First-principles data

Crystal  Space group  Case  experiment  Method  Remark  Result
antimony telluroiodide  C2/m  -  formation enthalpy = -55.9 kJ/mol (at 298 K, by electromotive force measurements)  rev-vdW-DF2  -  E_form -0.2 eV atom⁻¹
cobalt indium silicide CoIn2Si2  C2/m  -  -  DFT-r2SCAN  -  smallest zone-centre mode Grüneisen parameter γ_i (ω > 50 cm⁻¹) -0.43; mode Grüneisen parameter γ_i for the highest zone-centre optical mode 0.59; dω/dP of the highest-frequency Γ-point mode 2.69 cm⁻¹ per GPa; ω_max(Γ) without LO-TO splitting 375 cm⁻¹; pressure coefficient of the highest-frequency Raman mode 2.69 cm⁻¹ per GPa; bulk modulus B under hydrostatic conditions 83 GPa
rhodium tungsten oxide Rh2WO6  P42/mnm  -  -  DFT-HSE06  -  E_form -1.4 eV atom⁻¹
intermetallic Sc3Co2In4  P-6  -  -  r²SCAN+rVV10  -  bulk modulus B 93 GPa
Ga2SiS  I-42d  -  -  DFT-r2SCAN  -  κ_lat along the a axis at 300 K from the phonon Boltzmann equation in r2SCAN 12.86 W/m·K; phonon thermal conductivity along b at 300 K from r²SCAN Boltzmann transport calculations 12.86 W/m·K; lattice thermal conductivity along [001] at 300 K obtained by solving the BTE with r2SCAN force constants 13.38 W/m·K; Λ at κ_cum/κ_L = 0.5 (r2SCAN phonon BTE, 300 K) 178.5 nm; average lattice thermal conductivity κ_L at 300 K without isotope scattering (Boltzmann transport equation, r2SCAN) 13.23 W/m·K; τ_4ph⁻¹/τ_tot⁻¹ for heat-carrying modes (r2SCAN-BTE, T = 300 K) 9.1 %
potassium hafnium oxide K4Hf5O12  P-3m1  -  -  DD-RSH-CAM with spin-orbit coupling  -  calculated band gap 6.1 eV
triclinic strontium pyrovanadate  -  (100) facet  -  DFT-r2SCAN  -  γ_surf 0.5 J m-2
wurtz-kesterite Ag2ZnSiS4  -  -  optical gap = 3.28 eV (at an unstated temperature, by diffuse reflectance spectroscopy)  DFT-r2SCAN  -  calculated band gap 2.2 eV
cubic Sc2O3  Ia-3  -  refractive index = 1.88 (at 550 nm)  HSE06, on the structure from r²SCAN, of the electrons alone, at long wavelengths  -  birefringence at the HSE06 level 0.000; n_HSE06 1.982
magnesium vanadium oxide Mg4VO5  C2/m  temperature: 300  -  Boltzmann equation in PET-OMat, on a structure that the potential relaxed and DFT didn't  -  mean frequency-normalised phonon linewidth at 300 K from MLIP-based Boltzmann transport 1.01 %; κ_C/(κ_P + κ_C) at 300 K (phonon BTE, ML potential) 3.31 %; four-phonon scattering rate normalized to the total rate for heat-carrying phonons at 300 K (BTE with MLP force constants) 8.7 %; Λ_50 at 300 K (phonon BTE, MLIP) 28.7 nm
intermetallic Sc2CoAl8  P4/mmm  (001) facet, nonmagnetic calculation  -  DFT-r2SCAN  -  γ_surf 1.4 J m-2
Hf3CN2  Immm  -  -  DFT-r2SCAN  -  ρ_calc 13.38 g cm⁻³; ΔE vs. competing phases 2 meV/atom; atomization energy per atom 7.73 eV atom⁻¹; DOS(E_F) 0.25 per eV per atom
Sn6S5  C2/m  (10-1) surface  -  r²SCAN+rVV10  -  γ_surf 0.3 J m-2
mercury indium sulfide Hg2In2S  R-3m  -  -  r²SCAN, harmonic  -  highest frequency in the r²SCAN phonon dispersion 208 cm⁻¹; lowest wavenumber of the cell-doubling phonons calculated with r2SCAN (negative if imaginary) 25 cm⁻¹; ω_upper/ω_lower of the lowest phonon gap (r2SCAN, 1 if none) 1; RMS displacement of In along one axis at 0 K (r2SCAN) 0.0481 Å; centroid of the In-projected phonon DOS calculated with r2SCAN 78 cm⁻¹; mean force constant of In (r2SCAN) 47 N/m
LaCuAsO  P4/nmm  -  -  DFT-r2SCAN  -  Λ at κ_cum/κ_L = 0.5 (r2SCAN phonon BTE, 300 K) 9.6 nm; 4ph share of heat-carrying phonon scattering at T = 300 K in r2SCAN 20.34 %
chalcopyrite BeSiP2  -  -  -  DFT-HSE06  -  calculated minimum direct band gap 1.85 eV
LaZnSbO  P4/nmm  -  -  DFT-r2SCAN  -  average volume per atom 21 Å3/atom
cesium thallium ruthenium fluoride Cs2TlRuF6  Fm-3m  -  -  DFT-r2SCAN  the magnetic order is undecided  net magnetic moment μ 0.1 μ_B/atom
NiZnAl4  I41/amd  (101) surface, no spin  -  DFT-r2SCAN  -  γ_surf 1.5 J m-2
Sc3Fe7B2  P63/mmc  -  -  DFT-r2SCAN  -  net magnetic moment μ 1.1 μ_B/atom
nitronium hexafluoroantimonate  Cmmm  -  -  rev-vdW-DF2  -  E_form -1.7 eV atom⁻¹
mullite-type Bi2Ga4O9  -  -  -  DFT-r2SCAN  -  modulus of rigidity (G) 57 GPa; E-modulus 145 GPa
intermetallic RuRh8  I4/mmm  -  -  DFT-r2SCAN  -  average volume per atom 14 Å3/atom
AuAsS  Pca21  -  -  r²SCAN+D4  -  E_form -0.1 eV atom⁻¹